Q: What does DFT (PBE) give for the (110) surface of LiMgAs in F-43m (8.8 Å film)?
A: The theoretical lowest direct band-gap energy E_dir is 1.476 eV.

Q: What does GLLB-SC give for BiTeCl in P63mc?
A: The theoretical band-gap energy is 2.19 eV.
As measured, it has a band gap of 0.77 eV (an absorption edge that doping may raise slightly, at 5 K, by infrared transmission, on thin flakes).

Q: What does DFT (LDA) give for a sheet of rhombohedral GeSe in R3m (1 layer) (remark: doubtful)?
A: The conduction band minimum below the vacuum level is 3.99 eV.
In the lab, GeSe (Pnma) shows an electron affinity of 4.27 eV (ionisation energy less the band gap).

Q: What does WC give for Li3Ag(0001) surface in No. 194 (thickness t = 7.0 Å)?
A: The work function is 3.09 eV.

Task: estimate the DFT (PBE) result for Te substituting for Se (site 1 of 2) in Na5H7Se4O18 in P-1 (1 in 4).
Answer: lattice parameter a 6.120 Å, unit-cell edge length b 7.517 Å, unit cell dimension c 10.14 Å, ⟨d⟩ from the doped site to its 4 NNs 1.851 Å and atomic volume change ΔΩ/Ω0 2.217 %

Task: estimate the PBE+D3 result for corundum-type gallium oxide(0001) surface (thickness t = 9.0 Å).
Answer: conduction band minimum below the vacuum level 3.94 eV
Experiment gives Ga2O3 (C2/m) an electron affinity of 4 eV.

Task: estimate the DFT (PBE) result for aluminum in No. 225.
Answer: lattice parameter a 4.034 Å, ρ_calc 2.730 g/cm^3, average nearest-neighbor distance ⟨dNN⟩ 2.853 Å and minimum interatomic distance 2.853 Å
Experiment gives Al (Fm-3m) a = 4.049 Å (298 K) and a density of 2.702 g/cm³ (cubic).

Q: What does DFT (LDA) give for a neutral native Se interstitial in selenium in No. 152 (relative to the pure elements, supercell of 27 atoms) (remark: doubtful: it includes the strain energy of another functional's geometry)?
A: The defect formation enthalpy ΔHf is 1.36 eV.